First-principles data

cementite (Fe3C) (Pnma)
functional: r2SCAN
DOS within ~0.4 eV of EF: 0.613 states/eV per atom
DOS spin polarization near EF: -45.19 %
largest on-site spin moment: 2.417 Bohr magnetons

HfZr2N3 (I4/mmm), (100) in-plane biaxial strain of +2%
functional: PET-MAD-S 1.6 (machine-learned potential)
energy relative to the unstrained structure: 12.11 meV/atom
avg. in-plane stress (+ = tension): 7.906 GPa

TiNb2MoN4 (P2/m)
functional: LAK
DOS within ~0.2 eV of EF: 0.253 states/eV per atom

CuO (P4_2/mmc), +2.4% strain applied along the [001] axis
functional: LDA
remark: without LO-TO splitting
highest Γ-point phonon frequency: 537 cm^-1
expt.: unstrained CuO (monoclinic (tenorite), C2/c): highest zone-centre phonon = 625 cm⁻¹ (powder, 300 K, Raman spectroscopy)

B1 CaO
functional: rigid-ion Morse (force field)
atomic volume: 13.6 Å³/atom
expt.: volume = 13.91 Å³/atom (diffraction)

Li2TaNbS6 (R3)
functional: LDA
remark: doubtful: it includes the strain energy of another functional's geometry
formation energy from the elements: -1.07 eV atom⁻¹

W3MoSe4Te4 (Cm), (100) in-plane biaxial strain of -0.8%
functional: PBE+D3(BJ)
energy relative to the unstrained structure: 1.916 meV/atom
avg. in-plane stress (+ = tension): -1.597 GPa

WSnS2Se2 (P-6m2)
functional: PBE+D3(BJ)
calculated density: 6.997 g cm⁻³
mean distance to the closest neighbouring atom: 2.610 Å
a: 3.307 Å
cell parameter along the c axis: 13.14 Å
average distance from the Sn site to its 6 nearest neighbors: 2.777 Å

Ti2S3O (Amm2), ε = +1.6% along [010], all other strain components zero
functional: r2SCAN
density of states at the Fermi level: 0.064 states/eV per atom

B-Ta2O5 (C2/c), at 2 GPa
functional: vdW-DF-cx
remark: doubtful
harmonic mean of the directional hole effective masses: 4.808 m0

CsTlF3 (Pm-3m)
functional: SevenNet-0 (machine-learned potential)
longitudinal sound speed in the polycrystalline material: 3.171 km s⁻¹
vt (polycrystal): 1.630 km s⁻¹
θD^el: 193.7 K

In2SeS, sheet, -2% biaxial strain in its plane
functional: PBE
mean distance to the closest neighbouring atom: 2.592 Å
out-of-plane distance between the outermost atoms: 5.358 Å
shortest In–neighbor distance in the first coordination shell: 2.547 Å
maximum first-shell bond length around indium: 2.812 Å

beta-brass (ZnCu)
functional: r2SCAN
calculated density: 8.571 g cm⁻³
mean distance to the closest neighbouring atom: 2.532 Å
a: 2.923 Å
average distance from the Zn site to its 8 nearest neighbors: 2.532 Å
expt.: density = 8.32 g/cm³ (zhanghengite, calculated from X-ray cell), a = 2.95 Å (β' (β-brass), CsCl type, 298 K)

PtAu (P4/mmm), (110) in-plane biaxial strain of +0.5%
functional: PBE
frequency of the lowest Γ-point optical mode (negative values denote imaginary frequencies): 85.23 cm^-1

In3GaN4 (Cm), (001) in-plane biaxial strain of -2.4%
functional: PBE
a: 12.51 Å
b-axis lattice constant: 3.401 Å
cell parameter along the c axis: 6.110 Å
calculated density: 6.721 g cm⁻³
mean distance to the closest neighbouring atom: 2.056 Å
shortest In–neighbor distance in the first coordination shell: 2.119 Å

Mo2S3Se, sheet
functional: PBE
remark: doubtful
IP: 6.00 eV

Ge4SSe2Te (Pm), +2% biaxial strain in the (001) plane
functional: r2SCAN
CBM effective mass: 0.25 m0

Ni3In2Bi2 (C2/m), (100) in-plane biaxial strain of +4.5%
functional: optB88-vdW
DOS within ~0.2 eV of EF: 0.654 states/eV per atom

La3ScIn4 (I4mm)
functional: SevenNet-0 (machine-learned potential)
formation energy from the elements: -0.49 eV atom⁻¹

GeSiN2O (P2_1), (100) in-plane biaxial strain of +2.25%
functional: PBE
atomic volume: 13.6 Å³/atom

WNb6 (Fmmm)
functional: PET-OMat-S (machine-learned potential)
Hill shear modulus: 24.39 GPa
Hill-averaged Young's modulus: 70.04 GPa
Poisson's ratio from the Hill-averaged bulk and shear moduli: 0.436
longitudinal sound speed in the polycrystalline material: 4.681 km s⁻¹
vt (polycrystal): 1.578 km s⁻¹
θD^el: 204.1 K

rock-salt TaN
functional: PBE
density of states at the Fermi level: 0.366 states/eV per atom
Fermi velocity averaged over the Fermi surface: 10.33 10⁵ m/s

Mo3Te (Fm-3m)
functional: PET-OMat-S (machine-learned potential)
atomic volume: 16.9 Å³/atom

body-centered cubic Ga (Im-3m)
functional: PET-OMat-S (machine-learned potential)
atomic volume: 19.3 Å³/atom
expt.: Ga (Cmcm): volume = 18.63 Å³/atom (220 K, diffraction)

rhombohedral perovskite KNbO3, +1% strain applied along the [11-20] axis
functional: CHGNet 0.3.0 (machine-learned potential)
atomic volume: 13.7 Å³/atom
expt.: unstrained KNbO3 (P4mm): volume = 12.98 Å³/atom (diffraction)

GaAlP2 (Pmn2_1)
functional: PBE
atomic volume: 20.9 Å³/atom

BaSrCrO3 (Imm2), external pressure of 3 GPa
functional: PBEsol
atomic volume: 15.3 Å³/atom

SnPt3S4 (Pmmm)
functional: PBE
DOS within ~0.2 eV of EF: 0.173 states/eV per atom

CoZnOS (P3m1), -1.2% biaxial strain in the (0001) plane
functional: PBEsol
theoretical band gap: 0.00 eV

SrCaSn2O6 (P4/mmm)
functional: PBE
atomic volume: 13.7 Å³/atom

MgZnO2 (Pmn2_1), (001) in-plane biaxial strain of -0.5%
functional: PBE+D3(BJ)
theoretical band gap: 1.84 eV
expt.: Mg0.5Zn0.5O (alloy): band gap = 4.5 eV (film)

HfZrMoN3 (P3m1), (0001) in-plane biaxial strain of -2.4%
functional: LDA
strain along the (0001) plane normal: 1.794 %